DFT results

Ag1 Au1 Te4 [P2/c, No. 13] by DFT (PBEsol) -> lattice constant a 8.844 Å, lattice constant b 4.356 Å, lattice constant c 10.09 Å, density 8.428 g/cm³, mean distance to the nearest neighbour 2.702 Å, β of the conventional cell 124.3 °; vs experiment: b = 4.478 Å (X-ray structure refinement, on the paper's own axes), density 8.161 g/cm³ (sylvanite)
ordered Mg0.5Zn0.5O [R3m, No. 160] by MACE-MPA-0 (machine-learned potential) -> energy of formation -2.2 eV/atom
Ru3Co [Pmm2] by r2SCAN meta-GGA -> net moment 0.3 μB/atom
Mg1 Pb2 S2 Se1 [P3m1, No. 156] by SevenNet-l3i5 (machine-learned potential) (remark: without LO-TO splitting) -> top optical phonon 313 cm-1